Calculated properties

compound & symmetry & case & theory & remark & result & lab value \\
\hline
HfVS4 & C2/m & spins ferromagnetic & SCAN & - & magnetic moment 0.17 μB/atom & - \\
orthorhombic Cd$_3$SeTe$_2$ & Imm2 & at a pressure of 2 GPa & PBEsol0 & - & theoretical band-gap energy 2.12 eV & - \\
rock-salt AlAs & - & - & PBEsol & - & volume per atom 18.1 Å3/atom & AlAs (F-43m): volume = 22.67 Å³/atom (diffraction) \\
tetragonal Ba$_2$CrSi$_2$O$_8$ & P4bm & - & PBE+U & - & magnetic moment 0.15 μB/atom & - \\
tetragonal Hf$_2$NS & P4/mmm & - & rSCAN & - & mean density of states in a window of roughly ±0.2 eV centred on E$_F$ 0.498 states/eV per atom; average Fermi velocity 8.313 10⁵ m/s & - \\
Cd2Hg2S3Se & R3m & - & Stillinger-Weber (force field) & - & elastic tensor component C$_{44}$ 27.08 GPa; Poisson's ratio (Voigt–Reuss–Hill average) 0.292; polycrystalline longitudinal sound velocity 3.965 km/s; S-wave velocity of the polycrystalline material 2.150 km/s; θ$_D$^el 242.1 K & - \\
cubic AlN & F$\bar{4}$3m & - & PET-MAD-S 1.6 (machine-learned potential) & - & volume per atom 10.4 Å3/atom & AlN (P63mc): volume = 10.43 Å³/atom (diffraction) \\
tetragonal ZnSnO$_2$ & P4mm & - & LDA & - & theoretical minimum direct band gap 1.897 eV & - \\
trigonal InGa$_3$S$_4$ & P3m1 & - & LDA & - & E$_f$ -0.78 eV per atom & - \\
cubic Fe$_3$GaN & Pm$\bar{3}$m & - & MACE-MPA-0 (machine-learned potential) & - & polycrystalline longitudinal sound velocity 5.863 km/s; S-wave velocity of the polycrystalline material 3.019 km/s; θ$_D$^el 458.1 K & - \\
Hf2Ni3Si4 & Cmce & - & r2SCAN & - & mean density of states in a window of roughly ±0.4 eV centred on E$_F$ 0.363 states/eV per atom & - \\
monoclinic MgHgTe$_{10}$ & C2/m & - & LDA & - & volume per atom 31.1 Å3/atom & - \\
monoclinic InGa$_5$P$_6$ & Cm & (001) biaxial strain, ε$_∥$ = +3%, ε$_⊥$ = 0 & PBE & - & strain energy per atom 19.34 meV per atom; avg. in-plane stress (+ = tension) 4.452 GPa & - \\
tetragonal VTaO$_4$ & I$\bar{4}$m2 & -3% isotropic strain within the (110) plane & PBEsol & - & strain along the (110) plane normal 3.187 % & - \\
monoclinic FeTaO$_2$Se$_2$ & P2/m & - & HSE06 & - & magnetic moment 0.00 μB/atom & - \\
EuIn2SiGe & I4mm & - & r2SCAN & - & maximum atom-resolved spin moment 6.517 μ_B & - \\
Sr2RuSnO6 & I4/m & -0.75% uniaxial strain along [110] & PBE & not the ground state & theoretical band-gap energy 0.00 eV & - \\
NaRb$_{2}$SbCl$_{6}$ & Fm$\bar{3}$m & - & r2SCAN & - & volume per atom 30.2 Å3/atom & - \\
MnNiS2 & R-3m & - & vdW-DF-cx & - & mean density of states in a window of roughly ±0.4 eV centred on E$_F$ 0.597 states/eV per atom; spin polarisation of the electronic states near the Fermi level 0.67 %; maximum atom-resolved spin moment 3.440 μ_B & - \\
orthorhombic YAlPAs & Pmm2 & - & PBEsol & - & conduction-band effective mass 0.42 m_0 & - \\
rhombohedral LiNbO$_3$ & R3c & -1.6% strain applied along the [0001] axis & PBEsol & - & static ε$_r$ 40.3 & unstrained LiNbO3 (R3c): static permittivity = 28 (single crystal, along polar axis) \\
Hf2ZrSnO8 & Pmm2 & - & SevenNet-0 (machine-learned potential) & - & volume per atom 11.6 Å3/atom & - \\
cubic Fe & Fm$\bar{3}$m & - & PBE & doubtful & volume per atom 10.3 Å3/atom & Fe (Im-3m): volume = 11.73 Å³/atom (diffraction) \\
orthorhombic W$_2$Se$_3$Te & Imm2 & Imm2 chemical order, 29% hetero-pairs & rVV10 & - & E$_f$ -0.32 eV per atom & - \\